Simulation summary

ordered In0.25Ga0.75P0.5Sb0.5 (space group R3m) by r²SCAN (remark: without LO-TO splitting) => highest Γ-point phonon frequency 356 cm-1
Pt (space group P63/mmc) by EAM (force field) (remark: without LO-TO splitting) => highest Γ-point phonon frequency 154 cm-1
wurtzite CdS by PET-MAD-S 1.6 (machine-learned potential) (remark: without LO-TO splitting) => highest Γ-point phonon frequency 301 cm-1; vs experimental value: CdS (F-43m): highest zone-centre phonon = 246 cm⁻¹ (film, 4.1 nm, 100 K, in situ resonant Raman)
HfPt2Ga (space group P63/mmc) by GGA-PBEsol (remark: without LO-TO splitting) => highest Γ-point phonon frequency 226 cm-1
Ni2SiO4 (space group Fd-3m), +1.6% biaxial strain in the (110) plane by rigid-ion Morse (force field) (remark: without LO-TO splitting) => highest Γ-point phonon frequency 870 cm-1; vs experimental value: unstrained Ni2SiO4 (Fd-3m): highest zone-centre phonon = 848 cm⁻¹ (Raman)
CuAu-ordered CuAlSe2, +0.8% uniaxial strain along [110] by r²SCAN+D3(BJ) (remark: without LO-TO splitting) => highest Γ-point phonon frequency 379 cm-1
W2RuCuAl8 (space group P312) by MACE-MPA-0 (machine-learned potential) (remark: without LO-TO splitting) => highest Γ-point phonon frequency 320 cm-1
ordered In0.5Ga0.5As0.75Sb0.25 (space group P3m1), +1.6% uniaxial strain along [1-100] by GFN1-xTB (tight binding) (remark: without LO-TO splitting) => highest Γ-point phonon frequency 246 cm-1
ZrTaNiSi3 (space group Amm2) by HSE (remark: without LO-TO splitting) => highest Γ-point phonon frequency 391 cm-1
Bi2S2Se (space group R-3m), +1.6% uniaxial strain along [1-100] by rVV10 (remark: without LO-TO splitting) => highest Γ-point phonon frequency 238 cm-1
BaC2 (space group C2/c) by GGA-PBEsol (remark: without LO-TO splitting) => highest Γ-point phonon frequency 1855 cm-1; vs experimental value: BaC2 (I4/mmm): highest zone-centre phonon = 1831 cm⁻¹ (powder, Raman)
CsKSbH (space group P3m1) by MACE-MPA-0 (machine-learned potential) (remark: without LO-TO splitting) => highest Γ-point phonon frequency 1607 cm-1
BeZn3STe3 (space group R3m) by PET-OMat-S (machine-learned potential) (remark: without LO-TO splitting) => highest Γ-point phonon frequency 428 cm-1
BaSb2Al2O7 (space group R32), +2.4% uniaxial strain along [11-20] by GGA-PBEsol (remark: without LO-TO splitting) => highest Γ-point phonon frequency 973 cm-1
SnHfV2S8 (space group P2/m), on the lattice of SnHfNb2S8 by rVV10 (remark: without LO-TO splitting) => highest Γ-point phonon frequency 319 cm-1
LiGaSSe (space group I212121) by HSE (remark: without LO-TO splitting) => highest Γ-point phonon frequency 355 cm-1
BaCaAs2 (space group P-6m2), +1% uniaxial strain along [1-100] by HSE (remark: without LO-TO splitting) => highest Γ-point phonon frequency 229 cm-1
Mn2As (space group P4/nmm) by r²SCAN (remark: without LO-TO splitting) => highest Γ-point phonon frequency 266 cm-1
TaNb2Au6 (space group R-3m), at 2 GPa by PET-MAD-S 1.6 (machine-learned potential) (remark: without LO-TO splitting) => highest Γ-point phonon frequency 192 cm-1
Ta5Cr (space group P-3m1) by GGA-PBEsol (remark: without LO-TO splitting) => highest Γ-point phonon frequency 211 cm-1
stannite-type Cu2ZnGeS4, +2.4% uniaxial strain along [001], other dimensions held by r²SCAN (remark: without LO-TO splitting) => highest Γ-point phonon frequency 361 cm-1
ordered SrScIn0.75Ga0.25 (space group I4mm) by r²SCAN (remark: without LO-TO splitting) => highest Γ-point phonon frequency 232 cm-1
orthorhombic Ag3Sn, -2% biaxial strain in the (001) plane by r²SCAN (remark: without LO-TO splitting) => highest Γ-point phonon frequency 164 cm-1
cotunnite HfO2 (space group Pnma), -1% uniaxial strain along [010] by r²SCAN (remark: without LO-TO splitting) => highest Γ-point phonon frequency 709 cm-1; vs experimental value: unstrained HfO2 (P21/c): highest zone-centre phonon = 773 cm⁻¹ (Raman scattering)
Ti2Sn (space group P63/mmc) by HSE12 (remark: without LO-TO splitting) => highest Γ-point phonon frequency 301 cm-1
MgC2 (space group P42/mnm), +1% biaxial strain in the (001) plane, other dimensions held by LDA (remark: without LO-TO splitting) => highest Γ-point phonon frequency 1962 cm-1
AgZr3 (space group I4/mmm) by r²SCAN (remark: without LO-TO splitting) => highest Γ-point phonon frequency 188 cm-1
ZnCrF6 (space group R-3), +2.4% uniaxial strain along [0001] by MACE-MPA-0 (machine-learned potential) (remark: without LO-TO splitting) => highest Γ-point phonon frequency 562 cm-1
Re3Ga (space group Fm-3m), on the lattice of Mn3Ga by GGA-PBEsol (remark: without LO-TO splitting) => highest Γ-point phonon frequency 311 cm-1
AgZnNO4 (space group I-4) by GGA-PBEsol (remark: without LO-TO splitting) => highest Γ-point phonon frequency 867 cm-1
LaAuSn (space group P63mc) by GGA-PBEsol (remark: without LO-TO splitting) => highest Γ-point phonon frequency 156 cm-1
Sn3Pb3S2Se4 (space group C2), +1% biaxial strain in the (010) plane by r²SCAN (remark: without LO-TO splitting) => highest Γ-point phonon frequency 186 cm-1